Simulation summary

When tetragonal Co-Cu-Al compound CoCuAl (I4mm) is calculated with r²SCAN, the formation energy from the elements is -0.16 eV per atom.
In the lab, NaCuSe (P4/nmm) shows a volume of 19.11 Å³/atom (diffraction). When NaCuSe (P63/mmc) is calculated with PBE0-1/3, the cell volume per atom is 20.1 A^3/atom.
When Cd3Zn5Te8 (R3m) (at 3 GPa) is calculated with r²SCAN, the ΔV/V_0 is -5.635 %.
We ran HSE on monoclinic rubidium tantalum chloride (RbTaCl6) (C2/m) and found that its calculated minimum direct energy gap is 4.087 eV and its hole conductivity effective mass (directional harmonic mean) is 2.084 m0.
When orthorhombic SiH3Br (Cmc21) is calculated with PBEsol+D3(BJ), the hole conductivity effective mass (directional harmonic mean) is 0.934 m0.
We ran DFT-LDA on monoclinic indium scandium aluminum nitride (In2ScAl5N8) (Cm) and found that its formation energy from the elements is -1.34 eV per atom.
We ran PET-OMat-S (machine-learned potential) on Ti2PtNiSi2 (R3m) and found that its cell volume per atom is 15.8 A^3/atom.
We ran HSE on Cd5SSeTe3 (Cm) (+3% biaxial strain in the (001) plane) and found that its first-shell Cd bond distance (max.) is 2.880 Å and its strain along the (001) plane normal is -3.994 %.